Simulation summary

As measured, undoped LiGaSe2 (Pna21) has a band gap of 3.65 eV (single crystal, 298 K).
Task: estimate the HSE06@PBE result for Na substituting for Li in LiGaSe2 [P-4m2] (1 in 8).
Answer: calculated widest gap near the Fermi level 2.103 eV and calculated gap between filled and empty levels 2.103 eV

Q: What does DFT (PBEsol) give for monoclinic Pt-Pd compound Pt3Pd2 [C2/m, #12]?
A: The shortest distance between two atoms is 2.734 Å.

Task: estimate the HSE06 hybrid DFT result for ZrSn3Se3S5 [P1] (remark: doubtful: it includes the strain energy of another functional's geometry).
Answer: energy of mixing from ZrSn3Se8 and ZrSn3S8 in the P-3m1 structure 8.439 meV/atom

Q: What does HSE06@PBE give for the (11-20) face of rhombohedral NaSSbSe [R3m, #160] (4.1 Å film)?
A: The electron affinity is 2.7 eV.

Task: estimate the HSE06@PBE result for the (001) surface of InCl [Cmcm] (6.8 Å film).
Answer: electron affinity 3.0 eV

Task: estimate the MACE-MPA-0 (machine-learned potential) result for PtCoOSe [R3m] (remark: doubtful: it relaxed to a cell whose proportions differ from the given one's by over 8%; without LO-TO splitting).
Answer: highest zone-center phonon frequency 398 cm⁻¹

Task: estimate the PET-OMAD-S+D3(BJ) (machine-learned potential) result for a substitutional indium impurity at the tin site (InSn) (site 2 of 2) in orthorhombic ordered Sn0.75Ge0.25O2 [Cmmm, #65] (1 in 6).
Answer: substitution energy 2.1 eV

Q: What does DFT (PBE) give for the (11-20) face of rhombohedral ordered YSc0.5Al0.5N2 [R3m, #160] (6.6 Å film)?
A: The surface energy is 1.7 J/m².

Q: What does r2SCAN meta-GGA give for cubic Li8O3S [Pm-3m, #221]?
A: The volume is 10 Å³ per atom.

As measured, GeSe (orthorhombic layered, Pnma) has an ionisation energy of 5.48 eV (XPS).
Q: What does r²SCAN+rVV10 give for a two-dimensional crystal of α-germanium monoselenide [Pnma, #62] (1 layer)?
A: The ionization potential is 4.6 eV.

Task: estimate the rSCAN result for orthorhombic NbMoB4 (niobium molybdenum boride) [Immm, #71] (remark: doubtful: it includes the strain energy of another functional's geometry).
Answer: formation energy -0.5 eV per atom

Task: estimate the r2SCAN meta-GGA result for a substitutional selenium impurity at the phosphorus site (SeP) in trigonal MnTiP2 (manganese titanium phosphide) [P-3m1, #164] (25% Se).
Answer: density of states within about 0.4 eV of the Fermi level 0.431 states/eV per atom, spin polarisation near the Fermi level -5.74 %, net spin moment of the cell 8.089 μB and largest spin moment on one atom 3.947 μB